r2SCAN meta-GGA run on tetragonal LiPd₂Cu [P4/mmm] finished: E_surf for the lowest-energy termination of the most easily formed face = 1.25 J m-2
r2SCAN meta-GGA run on monoclinic Y₂O₂(SeO₃) [P2₁/c] finished: B0 = 69 GPa
r2SCAN meta-GGA run on tetragonal Th₃Ge₂ [P4/mbm] finished: cell volume per atom = 27 Å^3/atom; vs measured: volume = 26.51 Å³/atom (diffraction)
a hydrogen-like model (on r2SCAN's band mass) run on 2H-SiC [P63mc], P on Si's site (remark: a hydrogen-like estimate) finished: HSE06 depth of the defect's deepest level from the nearer band edge = 0.05 eV, impurity donor depth below the bottom of the conduction band with the HSE06 hybrid functional = 0.05 eV
r2SCAN meta-GGA run on Ti3SnO8 [P2/m], (201) surface finished: ΔE_ads of undissociated H₂ at the r²SCAN level = -0.18 eV
HSE06 hybrid DFT run on CdAl4Sb4S [I-4] finished: net spin moment = 0.0 μB per atom
HSE06 hybrid DFT run on monoclinic HgGeS [P2₁/m] finished: computed energy band gap = 1.1 eV
HSE06 hybrid DFT run on monoclinic Sc₂GeO₅ [C2/c] finished: computed smallest direct band-gap energy Eg,dir = 6.21 eV, density ρ = 3.98 g/cm3, energy above the lowest-energy combination of other phases = -18 meV atom⁻¹